formula	space group	case	lab value	functional	remark	result
LaNi2P2	I4/mmm	at 7.5 GPa	LaNi2P2 (I4/mmm) at ambient pressure: volume = 15.47 Å³/atom (diffraction)	DFT (r2SCAN)	-	volume 14.6 Å³ per atom
InGaAlN3	P3m1	+2% uniaxial strain along [0001]	-	DFT-PBEsol	-	volume 12.5 Å³ per atom
SrAlInSnO6	#146	-	-	r2SCAN+D3(BJ)	doubtful	hole mass (harmonic mean over directions) 2.323 m_e
YScInN3	#44	-	-	DFT-PBEsol	-	formation energy -1.23 eV per atom
CaRhAlSi2	#119	-	-	LAK	-	volume 17.2 Å³ per atom
Mg3HgS3Se	#8	-	-	DFT (r2SCAN)	-	formation energy -1.26 eV per atom
inverse perovskite La3InO	-	-	-	DFT (LDA)	-	density of states within about 0.2 eV of the Fermi level 0.613 states/eV per atom; shear modulus (Hill average) 41.44 GPa; Young's modulus (Hill average) 105.8 GPa; elastic constant C11 146.2 GPa; elastic constant C12 45.40 GPa; elastic constant C44 36.35 GPa
PdSiS4	C2/m	-	-	r2SCAN+rVV10	doubtful	electron effective mass 0.41 electron masses
In2GaAlSe4	#5	+3% (001) biaxial strain	-	PET-MAD-S 1.6 (machine-learned potential)	doubtful: it relaxed to a cell whose proportions differ from the given one's by over 8%	energy relative to the unstrained cell 6.516 meV/atom; mean in-plane stress, positive in tension 1.133 GPa
FeGa	Cmcm	-	-	DFT-PBEsol	not the ground state	formation energy -0.03 eV per atom
Mg2ScZn	#216	-	-	PET-OMat-S (machine-learned potential)	-	shear modulus (Hill average) 33.68 GPa; Young's modulus (Hill average) 82.52 GPa; elastic constant C11 74.19 GPa; elastic constant C12 37.93 GPa; elastic constant C44 50.93 GPa; Poisson's ratio (Hill average) 0.225
Cs3RbTe2	#115	-1.5% (001) biaxial strain	-	DFT-PBEsol	-	lowest optical phonon at the zone centre (negative if imaginary) 37.82 cm⁻¹; mean electronic relative permittivity 3.650; long-wavelength refractive index (mean over directions) 1.911; birefringence (extraordinary less ordinary index) 0.011